[vdW-DF-cx] LaY7O8H8 [P4mm]: electron effective mass = 0.57 m_e
[DFT-PBE] Ge4 Ti1 V1(110) [#22], 8.6 Å thick film: density of states within about 0.2 eV of the Fermi level = 0.611 states/eV per atom, spin polarisation near the Fermi level = 9.63 %, largest spin moment on one atom = 1.427 μB
[PET-OMat-S (machine-learned potential)] As1 Co1 P1(100) [#4], 15.6 Å thick film: surface energy = 0.84 J/m2
[DFT-PBE] O4 Sc1 Ta1 [#65], W_Ta, -3% (100) epitaxial strain ({110} in tetragonal indexing), dopant fraction 1/4: calculated widest gap near the Fermi level = 1.778 eV, calculated gap between filled and empty levels = 0.057 eV
[HSE06@PBE] 4H-CdI₂, nanosheet, 1L: calculated band gap = 3.33 eV [measured: CdI2 (P63mc): band gap = 3.2 eV (an indirect gap, at an unstated temperature, by optical absorption, on a single crystal)]
[DFT-PBEsol] TaNbC [P3m1]: elastic constant C13 = 139.2 GPa, elastic constant C33 = 482.9 GPa, elastic constant C44 = 103.0 GPa
[DFT-PBE] Si3 Sn1(112̄0) [#156], film thickness: 6.0 Å, termination: H: ionization potential = 5.06 eV
[DFT-r2SCAN] Hf1 S8 Sn2 Zr1 [#12]: calculated band gap = 0.72 eV
[DFT-PBEsol] Bi1 La2 O2 [#139], Oᵢ⁰, supercell size: 25 atoms: density of states within about 0.4 eV of the Fermi level = 0.138 states/eV per atom
[DFT-PBEsol] Ni4 V1 Zr1 [#12]: calculated band gap = 0.00 eV
[DFT-PBEsol] MgZnSe2 [R3m]: lattice constant a = 4.084 Å, lattice constant c = 20.14 Å, density = 4.242 g/cm³, mean distance to the nearest neighbour = 2.473 Å, shortest distance between two atoms = 2.441 Å
[DFT-r2SCAN] As5 Ga6 P1 [#156]: calculated widest gap near the Fermi level = 1.033 eV, calculated gap between filled and empty levels = 1.033 eV
[DFT-PBEsol] Ge1 Sn1(100) [#51], film thickness: 4.3 Å, termination: H: distance between the film's outermost nuclei other than H = 2.133 Å, shortest distance between two atoms other than H = 2.428 Å
[DFT (LDA)] Co1 Ru1 Si2, thin (001)-oriented layer, approx. thickness 9 Å, Pd instead of the outermost Ru: work function = 4.85 eV
[DFT-r2SCAN] Ga5AlN6 [P3m1], Pb substituting for Ga (site 5 of 5), 1 in 20: substitution energy = 4.93 eV
[DFT-PBEsol] Mo1 S1 Te3 W1 [#26], nanosheet, 1L (remark: doubtful): electron affinity = 3.64 eV
[DFT-PBEsol] Cd1 Pb1 Te2 [#166], Cd_Te⁰, supercell size: 28 atoms: mean outward shift of the defect site's first shell of neighbours = 0.052 Å, largest shift of a host atom = 0.142 Å
[DFT (LDA)] Ge1 S3 Sb1 Sc1 Se2 Sn1 [#156] (remark: doubtful: it includes the strain energy of another functional's geometry): energy of mixing from ScSnGeSbSe5 and ScSnGeSbS5 in the P3m1 structure = -9.999 meV/atom
[DFT-PBEsol] Li2LuBiS4 [C2/m], (010) surface, 5.8 Å film: surface energy = 0.96 J/m2
[DFT (LDA)] Cl6 Si1 Zn1, nanosheet: ionization potential = 7.56 eV
[DFT (LDA)] VMn7CN [P4/mmm] (remark: doubtful): magnetic moment = 0.10 μB/atom
[MACE-MPA-0+D3(BJ) (machine-learned potential)] Mg1 O2 Zn1(112̄0) [#156], 8.2 Å thick film: surface energy = 1.48 J/m2
[DFT-PBE] rock-salt ScN [#225], W_Sc, 1 of 16 replaced: substitution energy = 2.78 eV
[DFT-PBE] PbGe3 [P3m1]: calculated band gap = 0.00 eV